HSE predicts that CrIr3 (Pm-3m) (remark: doubtful) has a net magnetic moment μ of 0.37 μ_B/atom.

r²SCAN+rVV10 predicts that Mg4RhPd2Ag (R-3m) has a calculated energy gap of 0.00 eV.

HSE gives HfTi3MoSe10 (P3m1) a calculated energy gap of 0.00 eV.

HSE gives K2ZrCl4Br2 (I4/m) a calculated energy gap of 4.60 eV.

HSE06+D3 gives C6Al2Cl10N2S4 (P-1) (at 6 GPa) a calculated energy gap of 1.57 eV.

SevenNet-0 (machine-learned potential) predicts that GeO2 (C2/m) (+0.5% [001] uniaxial strain) has a cell volume per atom of 22.2 Å^3/atom. In the lab, unstrained GeO2 (P42/mnm) shows a volume of 9.21 Å³/atom (diffraction).

r²SCAN predicts that La2Si2O7 (C2/m) (at a pressure of 10 GPa) has a median optical transition energy of 11.26 eV.

r²SCAN predicts that Sr2Mn3Sb2O2 (I4/mmm) (antiferromagnetic order between adjacent (100) planes) has a cell volume per atom of 20.0 Å^3/atom.

r²SCAN predicts that Mg2LuWO6 (C2/m) has a ΔH_f of -2.79 eV/atom.

PBEsol+U gives LiTaO3 (R-3c) a cell volume per atom of 10.6 Å^3/atom. Measurements on LiTaO3 (R3c) find a volume of 10.56 Å³/atom (diffraction).

PBEsol+DMFT gives ilmenite-type ZnTiO3 (R-3) a calculated energy gap of 3.97 eV. Experimentally, it has a band gap of 3.06 eV.

TASK gives Ca2PbCl6 (P-31m) a calculated direct gap E_g,dir of 5.716 eV.

TM gives Sn9Si7 (P3m1) (at 6 GPa) (remark: doubtful: the cell isn't fully relaxed) a cell volume per atom of 25.1 Å^3/atom.

PET-OMAD-S (machine-learned potential) predicts that La4RhAg2In (R-3m) (ε_biax = +1% in the (0001) plane) has a strain energy per atom of 1.662 meV per atom and an average in-plane stress (σ_xx + σ_yy)/2 (tensile > 0) of 1.004 GPa.

GGA-PBEsol predicts that BaSr2Sc2O6 (I4/mmm) has a m_e* of 1.07 m0.

OFR2 predicts that NbNi7 (Fm-3m) has a net magnetic moment μ of 0.21 μ_B/atom.

GGA-PBEsol gives B13O2 (R-3m) a ΔH_f of -0.10 eV/atom.

PBE0-1/3 gives CaPbC2O6 (R-3) a calculated energy gap of 7.13 eV.

r²SCAN+D3(BJ) gives C3H5AuClN (P21/m) (at a pressure of 2 GPa) a calculated direct gap E_g,dir of 3.596 eV.

PET-OMAD-S (machine-learned potential) gives Zr2N2Te (Immm) a ΔH_f of -1.52 eV/atom.

r²SCAN gives AgCuBi (I4/mmm) (+2.4% [100] uniaxial strain) a calculated energy gap of 0.00 eV.

SevenNet-l3i5 (machine-learned potential) gives fcc Cu a bulk modulus of 155 GPa. In the lab, it shows a bulk modulus of 137 GPa (fcc, 298 K).

r²SCAN predicts that MoCo7 (P-6m2) (remark: doubtful) has a near-Fermi-level density of states (DOS, window half-width ≈ 0.2 eV) of 1.061 states/eV per atom, a spin polarisation near the Fermi level of -27.31 %, a Hill-averaged shear modulus G_H of 83.88 GPa, an E_VRH of 221.6 GPa, an elastic stiffness constant C11 of 359.7 GPa and an elastic stiffness constant C12 of 204.3 GPa.

r²SCAN gives Ge7Si (P-4m2) (+2% uniaxial strain along [100], other dimensions held) a strain energy per atom of 3.912 meV per atom and a longitudinal stress in uniaxial tension (+) or compression (−) of 3.174 GPa.

RPA@r²SCAN predicts that MoNi3 (Pmmm) has a relative energy E_rel (reference: Pmmn structure) of 80.01 meV per atom.

PBEsol+DMFT gives FeMnNi3 (Cmcm) a largest long-lived d-shell local moment in the paramagnetic state of 3.315 Bohr magnetons and a max. instantaneous d moment of 3.526 Bohr magnetons.

PBEsol+DMFT gives 2H delafossite CuAlO2 (ε_biax = +1.5% in the (10-10) plane) a calculated energy gap of 3.86 eV.

HSE predicts that Rb2InBiI6 (Fm-3m) has a cell volume per atom of 49.9 Å^3/atom.

GGA-PBEsol predicts that MgHg3SSe3 (P3m1) has a ΔH_f of -0.43 eV/atom.

rSCAN predicts that TiMoTaC3 (P3m1) (-2% uniaxial strain along [0001]) has a near-Fermi-level density of states (DOS, window half-width ≈ 0.2 eV) of 0.389 states/eV per atom.

PET-OMat-S (machine-learned potential) predicts that RhCoAl2 (P4/mmm) (P4/mmm-type order, 67% pairs of dissimilar atoms) has a cell volume per atom of 12.6 Å^3/atom.

GGA-PBEsol predicts that Be3HgS4 (P-43m) (using the Be3HgSe4 cell parameters) has a m_e* of 0.19 m0.